DFT results

Crystal	Symmetry	System	measured	Theory	Remark	Result
ordered W0.25Mo0.75SeTe	P-6m2	-1% isotropic strain within the (0001) plane	-	rev-vdW-DF2	-	a 3.384 Å; lattice constant c 27.21 Å; crystal density 7.986 g cm⁻³; average nearest-neighbour interatomic distance 2.620 Å; minimum first-shell distance around Se 2.549 Å; maximum first-shell bond length around selenium 2.558 Å
BeCuCl4	P-4m2	-	-	PBE+D3	doubtful: the run may have ended in a false, metastable or unconverged electronic or spin state	total magnetic moment per atom 0.00 Bohr magnetons per atom
zirconium nitride chloride (ZrNCl)	-	ultrathin sheet, biaxially strained in plane by -1.2%	-	HSE06@PBE	-	calculated electronic band gap 3.27 eV
Cr3MnSe4	P2/m	+2.4% uniaxial strain along [100]	-	PET-OMat-S (machine-learned potential)	-	cell volume per atom 19.5 Å^3/atom
Zr2Al2O7	C2/m	under 8 GPa	-	HSE06@PBE	-	calculated minimum direct band gap 5.410 eV
ThPdSn	F-43m	-	-	MACE-MPA-0 (machine-learned potential)	without LO-TO splitting	ω_max(Γ) 129 cm-1
C54 TiSi2	Fddd	+1.2% biaxial strain in the (001) plane	unstrained TiSi2 (Fddd): volume 14.14 Å³/atom (diffraction)	MACE-MPA-0 (machine-learned potential)	-	cell volume per atom 14.3 Å^3/atom
3R-molybdenum disulphide	-	-1% isotropic strain within the (0001) plane	-	DFT (PBE)	-	calculated electronic band gap 0.80 eV
AgCaAs	P-62m	+0.8% isotropic strain within the (0001) plane	unstrained AgCaAs (P-62m): volume 21.32 Å³/atom (diffraction)	PET-MAD-S 1.6 (machine-learned potential)	-	cell volume per atom 21.6 Å^3/atom
molybdenum(VI) oxide (MoO3)	Cmcm	-	MoO3 (molybdite, Pnma): formation enthalpy -745.2 kJ/mol, or -1.9308 eV/atom (298.15 K)	DFT-LDA	doubtful: it includes the strain energy of another functional's geometry	heat of formation -2.23 eV/atom
Re2Nb	I4/mmm	-	-	DFT (PBE)	-	average DOS within approximately ±0.2 eV of the Fermi level 0.799 states/eV per atom; G_VRH 131.7 GPa; VRH-averaged elastic modulus E 343.6 GPa; second-order elastic constant C11 456.2 GPa; second-order elastic constant C12 217.8 GPa; second-order elastic constant C13 208.9 GPa
olivine-type lithium cobalt phosphate	-	+1.5% axial strain in the [010] direction	unstrained LiCoPO4 (Pnma): volume 10.15 Å³/atom (298 K, diffraction)	SevenNet-0 (machine-learned potential)	-	cell volume per atom 10.3 Å^3/atom
Sn4Pt	Ccce	+3% axial strain in the [001] direction	unstrained Sn4Pt (orthorhombic Sn4Pt type, Ccce): band gap 0 eV (metallic, no gap)	r2SCAN meta-GGA	-	calculated electronic band gap 0.00 eV
quartz (silicon dioxide)	P3121	-2% isotropic strain within the (0001) plane	-	DFT (PBEsol)	-	ε⊥ (normal to the (0001) plane) 0.378 %
ordered Hf0.25Ti0.75Si0.5Ge0.5	Pm	-	-	DFT (PBE)	-	average DOS within approximately ±0.2 eV of the Fermi level 0.296 states/eV per atom
Zn6S5Se	P3m1	-3% isotropic strain within the (0001) plane	-	Stillinger-Weber (force field)	-	cell volume per atom 19.8 Å^3/atom
titania (TiO2)	Fd-3m	-2.25% isotropic strain within the (110) plane	-	GFN1-xTB (tight binding)	-	strain energy per atom 6.024 meV per atom; avg. in-plane stress (+ = tension) -2.003 GPa
W3MoS4Se4	Pmm2	+1% biaxial strain in the (010) plane	-	HSE06@PBE	-	calculated minimum direct band gap 1.406 eV
GaB3P4	Amm2	ordered Imm2 structure	-	DFT (PBEsol)	-	heat of formation -0.21 eV/atom
Ti4CN	I-4m2	+2% axial strain in the [100] direction	-	GFN1-xTB (tight binding)	-	strain energy per atom 2.634 meV per atom; longitudinal stress in uniaxial tension (+) or compression (−) 3.288 GPa
rutile ruthenium(IV) oxide	-	-	-	PET-OMat-S (machine-learned potential)	-	second-order elastic constant C44 115.8 GPa
cubic perovskite SRO	-	under 5 GPa	SrRuO3 (Pnma) at ambient pressure: volume 12.08 Å³/atom (diffraction)	DFT (PBEsol)	-	cell volume per atom 11.7 Å^3/atom
ZnNi3Ru2	P4/mmm	-	-	MACE-MPA-0 (machine-learned potential)	-	heat of formation 0.03 eV/atom
Al5GaP6	P31m	-0.8% biaxial strain in the (0001) plane	-	DFT (PBE)	-	cell volume per atom 20.6 Å^3/atom